Simulation summary

Ru2Cu2Zn3Cd (space group Fmmm), +2% biaxial strain in the (001) plane / r2SCAN / density of states within about 0.2 eV of the Fermi level: 0.409 states/eV per atom / energy relative to the unstrained cell: 8.631 meV/atom / mean in-plane stress, positive in tension: 4.694 GPa
hexagonal Ni$_3$Sn, +2.4% uniaxial strain along [1-100], other dimensions held / PBEsol / density of states within about 0.2 eV of the Fermi level: 0.627 states/eV per atom / energy relative to the unstrained cell: 6.370 meV/atom / uniaxial stress, positive in tension: 6.546 GPa
Sr3AuN (space group Pm-3m) / HSE06 / lowest optical phonon at the zone centre (negative if imaginary): 42.60 cm⁻¹
NbFe2 (space group I4/mmm) / PET-OMat-S (machine-learned potential) / bulk modulus: 167 GPa
tetragonal CoZr$_2$ (space group I4/mcm, #140) / BEEF-vdW / volume: 18.5 Å³ per atom [expt.: volume = 18.62 Å³/atom (diffraction)]
rhombohedral BaCuGaSr (space group R3m, #160) / r2SCAN / formation energy: -0.26 eV per atom
InGa6N7 (space group R3m) / PBEsol / volume: 11.9 Å³ per atom
monoclinic Pt$_3$S$_5$Te (space group Cm, #8) / LDA / formation energy: -0.49 eV per atom
orthorhombic B$_4$Mo$_3$ (space group Immm, #71) / PBEsol / formation energy: -0.49 eV per atom
rhombohedral ZnZrF$_6$ (zinc hexafluorozirconate) (space group R$\bar{3}$, #148), +1.6% uniaxial strain along [0001] / HLE16 / calculated band gap: 6.92 eV
trigonal HgSeTeZn (space group P3m1, #156), +3% biaxial strain in the (001) plane / Stillinger-Weber (force field) (remark: without LO-TO splitting) / highest zone-center phonon frequency: 293 cm⁻¹
tetragonal Ga$_2$NbSb$_2$Zr (space group P4mm, #99) / rev-vdW-DF2 / volume: 20.4 Å³ per atom